Q: What does rev-vdW-DF2 give for a neutral Nb vacancy in Co5RuWNb (Pmm2) (32-atom cell)?
A: The density of states within about 0.4 eV of the Fermi level is 1.242 states/eV per atom.

Q: What does GGA-PBEsol give for the (010) surface of Ta2NbAsP2 (Amm2) (19.9 Å film)?
A: The surface energy is 2.86 J/m².

As measured, bulk Mn3P (I-4) has a band gap of 0 eV (a metal, no gap).
Task: estimate the GGA-PBEsol result for a (001)-oriented surface of Mn3P (Cmcm) (6.9 Å film) (remark: not the ground state; doubtful).
Answer: calculated band gap 0.00 eV

Task: estimate the GGA-PBEsol result for Ga3As2N (Cmc2_1).
Answer: transverse speed of sound in a polycrystal 3.100 km/s and elastic Debye temperature 391.0 K

Q: What does DFT-LDA give for V2Sn (I4/mmm)?
A: The density of states within about 0.2 eV of the Fermi level is 0.696 states/eV per atom and the mean Fermi velocity is 3.251 10⁵ m/s.

Q: What does r²SCAN give for a neutral Mg vacancy (14-fold site) in Mg8LaAg4 (I4/mmm) (52-atom cell)?
A: The density of states within about 0.4 eV of the Fermi level is 0.500 states/eV per atom.

Task: estimate the GGA-PBEsol result for a (100)-oriented surface of ZnIr3 (Imm2) (8.2 Å film).
Answer: density of states within about 0.2 eV of the Fermi level 0.955 states/eV per atom

Task: estimate the r²SCAN result for Cd substituting for Cu in CuBC4N4 (P-43m) (1 in 4).
Answer: substitution energy 2.31 eV

Task: estimate the OFR2 result for IrNb2HfO8 (Cmmm).
Answer: density of states within about 0.4 eV of the Fermi level 0.139 states/eV per atom

Q: What does r²SCAN+rVV10 give for La4MgCaSe3S3 (P2/m)?
A: The calculated band gap is 0.00 eV.

Q: What does GGA-PBEsol give for a (010)-oriented surface of Al4Ni2HfY (Amm2) (4.1 Å film)?
A: The work function is 4.16 eV.

Task: estimate the r²SCAN result for a (100)-oriented surface of Ga2PdHf (Pnma) (9.8 Å film).
Answer: work function 4.30 eV

Q: What does PET-OMat-S+D3(BJ) (machine-learned potential) give for neutral P on the As site (site 1 of 2) in ordered InP0.125As0.75Sb0.125 (Fmm2) (32-atom cell, from the pure elements)?
A: The formation energy is 0.02 eV.

Q: What does r²SCAN give for V5CrC4 (Cm)?
A: The volume is 9.6 Å³ per atom.

Task: estimate the AM05 result for a neutral H interstitial in Cs2HfBrI5 (I4mm) (36-atom cell).
Answer: largest spin moment on one atom 0.249 μB

Q: What does HSE give for Sb on the In site (6-fold site) in In3Pt2 (P-3m1) (1 in 18) (remark: doubtful: it includes the strain energy of another functional's geometry)?
A: The substitution energy is 0.98 eV.

Task: estimate the GGA-PBEsol result for a (010)-oriented surface of VTa2O6 (C2/m) (7.4 Å film).
Answer: calculated band gap 0.15 eV

Q: What does vdW-DF3-opt2 give for Cu on the Au site (site 2 of 2) in Au2RhSc (I-4m2) (1 in 16)?
A: The density of states within about 0.4 eV of the Fermi level is 0.478 states/eV per atom.

Task: estimate the HSE result for a (11-20)-oriented surface of WTaN2 (P3m1) (6.0 Å film).
Answer: work function 3.91 eV

Q: What does PET-OMAD-S (machine-learned potential) give for PbCsBr3 (Cmcm)?
A: The formation energy is -1.41 eV per atom.

Q: What does AM05 give for a (010)-oriented surface of Y2Te3 (Fddd) (12.1 Å film) (remark: doubtful: it includes the strain energy of another functional's geometry)?
A: The surface energy is 0.39 J/m².

Task: estimate the HSE result for VY2O5 (C2/c).
Answer: calculated gap between filled and empty levels 2.800 eV and largest spin moment on one atom 0.922 μB

Q: What does DFT-LDA give for a neutral Ag vacancy (6-fold site) in Al7Ag4Ca3 (P-1) (28-atom cell, from the pure elements) (remark: doubtful: it includes the strain energy of another functional's geometry)?
A: The formation energy is 1.41 eV.

Q: What does GGA-PBEsol give for W3UN8 (Pm-3m)?
A: The density of states within about 0.4 eV of the Fermi level is 0.577 states/eV per atom and the highest zone-centre vibration of the computed cell is 751.9 cm⁻¹.